Simulation summary

| crystal | space group | method | remark | cell volume per atom [Å³ per atom] | experiment |
|---|---|---|---|---|---|
| InGa3Te2Se2 | P1 | r2SCAN+D3(BJ) | - | 28.7 | - |
| Y2SiI2 | R-3m | DFT-LDA | - | 30.0 | - |
| Y6C2NTe3 | C2/m, #12 | PET-OMAD-S (machine-learned potential) | - | 21.1 | - |
| Al2Ga4N3P3 | R3, #146 | r2SCAN meta-GGA | - | 15.3 | - |
| Sc3Se | Cmcm, #63 | DFT (PBEsol) | - | 20.5 | - |
| AlCuRhSc | F-43m, #216 | SevenNet-0 (machine-learned potential) | - | 15.1 | - |
| K2HF | R-3m, #166 | r2SCAN meta-GGA | - | 20.4 | - |
| Ni4Pd5CuLa2 | Cmmm, #65 | MACE-MPA-0 (machine-learned potential) | - | 16.9 | - |
| AlGaSc2O6 | R-3, #148 | r2SCAN meta-GGA | - | 10.2 | - |
| spinel zinc gallate | - | MACE-MPA-0 (machine-learned potential) | - | 10.8 | - |
| Ge3Si5 | I-42m | GFN1-xTB (tight binding) | - | 22.8 | - |
| AgPdAl3 | P3m1 | r2SCAN meta-GGA | - | 16.7 | - |
| yttrium tantalate | I41/amd, #141 | HSE06 hybrid DFT | - | 14.6 | YTaO4 (P2/c): volume = 12.21 Å³/atom (diffraction) |
| InGaS2Se | Cmc21 | PET-OMAD-S+D3(BJ) (machine-learned potential) | - | 22.0 | - |
| LaAsTe | Pnma, #62 | r2SCAN meta-GGA | - | 28.9 | volume = 28.05 Å³/atom (153 K, diffraction) |
| As2OS2 | C2/m, #12 | r2SCAN+D3(BJ) | - | 18.9 | - |
| RuNb7Ta | Imm2, #44 | r2SCAN meta-GGA | - | 17.4 | - |
| K2TlCl3 | Immm | DFT (PBEsol) | - | 30.6 | - |
| Pb2AlHf5 | I4/mcm, #140 | r2SCAN meta-GGA | - | 21.5 | - |
| Ag3Co5 | Cmmm, #65 | N12 | - | 13.0 | - |
| AuPdV2Ti4 | Pm, #6 | r2SCAN meta-GGA | - | 15.4 | - |
| alpha-vanadium pentoxide | - | PET-OMAD-S+D3(BJ) (machine-learned potential) | doubtful: it relaxed to a cell whose proportions differ from the given one's by over 8% | 12.1 | volume = 12.65 Å³/atom (diffraction) |
| CuRh4Hf5 | P4/mmm, #123 | r2SCAN meta-GGA | - | 17.1 | - |
| InAgAuPd | I-4m2, #119 | DFT (PBEsol) | - | 16.9 | - |